Simulation summary

Calculations on PtHfSe4 in P2/m (+3% biaxial strain in the (100) plane, other dimensions held) with PBE+D3(BJ) (remark: doubtful: the gap is so narrow that the bands may be crossed or inverted) yield a calculated band gap of 0.03 eV. Calculations on CdMgSSe in R3m with r²SCAN yield a calculated band gap of 2.24 eV. With LDA, we obtain for hcp Ti (-2.4% biaxial strain in the (10-10) plane) a calculated band gap of 0.00 eV. In the lab, unstrained Ti (P63/mmc) shows a band gap of 0 eV (a metal, no gap). With GGA-PBE, we obtain for Nb2Li16N8O in R-3 (+1.6% biaxial strain in the (0001) plane, other dimensions held) a calculated band gap of 3.41 eV. With LDA, we obtain for Ru6Ge2Si in P-6 (-1% biaxial strain in the (0001) plane) a calculated band gap of 0.00 eV. Calculations on rutile ZnF2 (+1.6% biaxial strain in the (001) plane) with PBE0@PBE yield a calculated band gap of 6.80 eV. Experimentally, unstrained ZnF2 (P42/mnm) has a band gap of 7.0 eV. Calculations on MoSSe in P-6m2 (+0.5% uniaxial strain along [0001]) with GW (G₀W₀@PBE) yield a calculated band gap of 1.11 eV. Experiment gives MoSSe (P3m1) a band gap of 1.96 eV (film, 1 layer, 13 K, scanning tunnelling spectroscopy). Calculations on Hf4C3N in Cmmm (+1.5% uniaxial strain along [100]) with GGA-PBEsol yield a calculated band gap of 0.00 eV. Calculations on Nb2S3Se in Pm with GGA-PBE yield a calculated band gap of 0.00 eV. Calculations on YGa2AlN4 in P-42m with optB88-vdW yield a calculated band gap of 1.55 eV. With HSE06@PBE, we obtain for BiAgO2 in Pmc2_1 (+2% biaxial strain in the (001) plane) (remark: doubtful: the k-points may have missed a band edge, or a crossing of bands) a calculated band gap of 1.77 eV. Calculations on wurtzite AlN in P6_3mc with HSE06@PBE yield a calculated band gap of 5.38 eV. Experimentally, it has a band gap of 6.2 eV (wurtzite, 300 K, direct). Calculations on HfLi2O3 in C2/m (+3% biaxial strain in the (001) plane) with HSE06@PBE yield a calculated band gap of 5.97 eV. With rev-vdW-DF2, we obtain for ordered W0.5Mo0.5O3 in Pmn2_1 (+1% biaxial strain in the (010) plane) a calculated band gap of 1.38 eV. With GLLB-SC, we obtain for PbBaN2C2S2Cl2 in Pm a calculated band gap of 4.74 eV. With HSE06@PBE, we obtain for LaYAl2O6 in R32 (-1.5% biaxial strain in the (0001) plane, other dimensions held) a calculated band gap of 6.56 eV.